First-principles data

formula, symmetry, case, theory, remark, result, lab value
yttrium disilicide, C2/c, cell parameters taken from NpSi2, hybrid DFT (HSE06), -, calculated bandgap energy 0.0 eV, "unstrained YSi2 (phase not stated): band gap 0 eV (metallic, no gap)"
AlHfNi, P-62m, -2.4% uniaxial deformation along [1-100], CHGNet 0.3.0 (machine-learned potential), -, V/N 16 Å^3/atom, -
Al2InNSb2, Cm, -, PET-OMat-S (machine-learned potential), -, Voigt–Reuss–Hill shear modulus 19.97 GPa; modulus of elasticity (Hill average) 51.51 GPa; VRH Poisson's ratio 0.289; isotropic aggregate V_P 3.676 km/s; S-wave velocity of the polycrystalline material 2.002 km/s; θ_D from elastic constants 231.5 K, -
ZrW2S8, P-3m1, -, vdW-DF2, -, V/N 28 Å^3/atom, -
FMg6NSi2, Fm-3m, -0.8% (111) biaxial strain, DFT (r2SCAN), -, strain energy per atom 0.974 meV atom⁻¹; mean biaxial stress (tension positive) -1.315 GPa, -
ordered Co2TaSi1.5Ge0.5, Amm2, -, OFR2, doubtful: it includes the strain energy of another functional's geometry, formation energy from the elements -0.4 eV atom⁻¹, -
Cd2O6Sn3Zn, P4mm, -, r²SCAN+rVV10, -, V/N 15 Å^3/atom, -
C2H7N3O2, P-1, -1.2% (010) biaxial strain, HSE06+D3, doubtful, hole eff. mass (directional harmonic avg.) 3.453 m₀, -
Pt2ScSn, Cmcm, -, MACE-MPA-0 (machine-learned potential), -, bulk elastic modulus 106 GPa, -
Tl3SeO3F3, R3m, -, DFT (PBEsol), doubtful: two programs disagree under PBEsol, calculated E_g^dir 1.498 eV, -
CInNbTa, P-3m1, -, DFT (PBEsol), -, stiffness matrix element C33 300.3 GPa; stiffness matrix element C44 118.4 GPa; VRH Poisson's ratio 0.247; isotropic aggregate V_P 5.502 km/s; S-wave velocity of the polycrystalline material 3.188 km/s; θ_D from elastic constants 423.6 K, -
NOY8, C2, -1.5% (010) biaxial strain, AM05, -, calculated bandgap energy 0.0 eV, -
AlCuF6, P3, -, hybrid DFT (HSE06), doubtful, net spin moment 0.1 Bohr magnetons per atom, -
SSc6SiTe4, C2/m, -, hybrid DFT (HSE06), -, calculated bandgap energy 0.0 eV, -
Cu2Lu2PbSrTe6, Amm2, -, MS-PBEl, doubtful: it includes the strain energy of another functional's geometry, formation energy from the elements -0.9 eV atom⁻¹, -
N3Nb2Ta, R32, -, DFT (r2SCAN), -, stiffness matrix element C44 234.6 GPa; VRH Poisson's ratio 0.216; isotropic aggregate V_P 7.948 km/s; S-wave velocity of the polycrystalline material 4.786 km/s; θ_D from elastic constants 712.2 K, -
AuGeYZn2, I4mm, -, DFT (r2SCAN), -, lowest zone-center optical phonon frequency (negative if imaginary) 68.84 cm-1, -
trimanganese carbide, Pnma, -, WC, -, average DOS within approximately ±0.4 eV of the Fermi level 1.134 states/eV per atom, -
Li2MgS4Si, I-42m, -, HSE06+BSE, -, median energy of optical transitions 7.131 eV, -
CeAsSb, P4/nmm, -, hybrid DFT (HSE06), -, bulk elastic modulus 84 GPa, -
Ag2RaS4Si, I222, +3.6% shear deformation between [010] and [001], DFT (r2SCAN), -, hole eff. mass (directional harmonic avg.) 0.479 m₀; strain energy per atom 1.208 meV atom⁻¹; shear stress 0.456 GPa, -
Co4HfSi4V3, Pm, -, DFT (r2SCAN), -, V/N 12 Å^3/atom, -
C4H10Cl2N10Zn, C2/c, under 8 GPa, r²SCAN+rVV10, -, V/N 8 Å^3/atom, "C4H10Cl2N10Zn (C2/c) at ambient pressure: volume 11.06 Å³/atom (120 K, diffraction)"
CGa2Mo2, P6_3/mmc, -, DFT (PBEsol), -, V/N 14 Å^3/atom, -
Hf2Se3Te3Ti, P3m1, -, rev-vdW-DF2, -, index of refraction n for 589 nm light 3.162; index of refraction n for 193 nm light 1.882; optical extinction coefficient at a wavelength of 193 nm 1.777, -
S3SnSr2, C2/c, -, DFT (PBEsol), -, V/N 26 Å^3/atom, -
copper(II) sulphide, C2/m, -, PET-MAD-S 1.6 (machine-learned potential), -, formation energy from the elements -0.2 eV atom⁻¹, "CuS (hexagonal, P63/mmc): formation enthalpy -53 kJ/mol"
CrRhPd6, P4/mmm, -, r²SCAN+rVV10, doubtful, average DOS within approximately ±0.4 eV of the Fermi level 1.338 states/eV per atom; maximum spin magnetic moment on a single atom 3.438 μ_B, -
IrO4Pb2, I4/mmm, -, MACE-MPA-0 (machine-learned potential), -, formation energy from the elements -1.0 eV atom⁻¹, -
Ba7O2Y3, Cmmm, -, DFT (r2SCAN), doubtful: it relaxed to a cell whose proportions differ from the given one's by over 8%, bulk elastic modulus 15 GPa, -
C5H10N2O7P2, P-1, at 6 GPa, r²SCAN+D4, -, hole eff. mass (directional harmonic avg.) 2.847 m₀, -
Al5In2P5Sb2, R3m, -3% uniaxial deformation along [11-20], PET-OMat-S (machine-learned potential), -, V/N 25 Å^3/atom, -